Task: estimate the Stillinger-Weber (force field) result for Cd₅Hg₂STe₆ in Cm, No. 8 ((001) in-plane biaxial strain of -1.2%).
Answer: cell volume per atom 32.1 Å³ per atom

Q: What does HSE06 give for PtTe in P4₂/m, No. 84?
A: The calculated VBM–CBM gap is 0.41 eV.
As measured, PtTe (R-3m) has a band gap of 0 eV (a metal, no gap).